Simulation summary

According to DFT-r2SCAN, Ca<sub>2</sub>Ir<sub>3</sub>In<sub>9</sub> (space group Cmcm) has an average volume per atom of 21.4 Å^3/atom.

At the r2SCAN+rVV10 level, C<sub>12</sub>H<sub>17</sub>IO<sub>3</sub> (space group P2<sub>1</sub>) shows an average volume per atom of 9.6 Å^3/atom.

At the r2SCAN+rVV10 level, Cs<sub>2</sub>CoPt<sub>2</sub>Se<sub>4</sub> (space group Fmmm) shows an average volume per atom of 28.1 Å^3/atom.

At the r2SCAN+rVV10 level, BaPtSb<sub>2</sub> (space group P2/m) shows an average volume per atom of 29.0 Å^3/atom.

At the r2SCAN+rVV10 level, Ba8NiPd2 (space group C2/m) shows an average volume per atom of 47.1 Å^3/atom.

At the r2SCAN+rVV10 level, simple cubic Sb shows an average volume per atom of 29.0 Å^3/atom. Experimentally, it has a volume of 31.55 Å³/atom (diffraction).

At the r2SCAN+U level, trirutile MnSb<sub>2</sub>O<sub>6</sub> shows an average volume per atom of 11.7 Å^3/atom. In the lab, MnSb2O6 (P321) shows a volume of 11.75 Å³/atom (diffraction).

According to DFT-r2SCAN, Ba<sub>4</sub>Au<sub>3</sub>Al (space group Pmm2) has an average volume per atom of 34.9 Å^3/atom.